1. LiPtF6 (space group R-3): SevenNet-l3i5 (machine-learned potential) formation enthalpy -1.73 eV per atom
2. ordered Sn0.5Ge0.5C (space group Cm), +1% (001) biaxial strain, out-of-plane dimension fixed: r2SCAN mean distance to the closest neighbouring atom 2.042 angstrom, shortest Ge–X distance (X in the first shell) 1.974 angstrom, distance from germanium to the furthest atom in its first coordination sphere 2.032 angstrom
3. Ir6ScBaSi4 (space group P6/mmm): PBE (remark: doubtful: it includes the strain energy of another functional's geometry) formation enthalpy -0.63 eV per atom
4. SrMg2N2 (space group P4mm), -1.5% uniaxial strain along [100], other dimensions held: AM05 electron effective mass 0.22 m_e
5. Zn3S2Se (space group P3m1): HSE06 computed lowest direct band-gap energy E_dir 2.731 eV
6. TaNbO5 (space group Pmc21), -1.5% uniaxial strain along [100]: PBE (remark: doubtful) electron effective mass 0.66 m_e
7. InNbP2I2 (space group P2/m), at 4.5 GPa: PBE+D3(BJ) mean density of states in a window of roughly ±0.2 eV centred on EF 0.479 states/eV per atom
8. ZnTe (space group P6_422), (0001)-plane biaxial strain: +1.5%: LDA (remark: without LO-TO splitting) highest optical phonon frequency at Γ 203 cm⁻¹; vs expt.: unstrained ZnTe (zinc blende, F-43m): highest zone-centre phonon 177 cm⁻¹ (single crystal, 300 K, off-resonance Raman)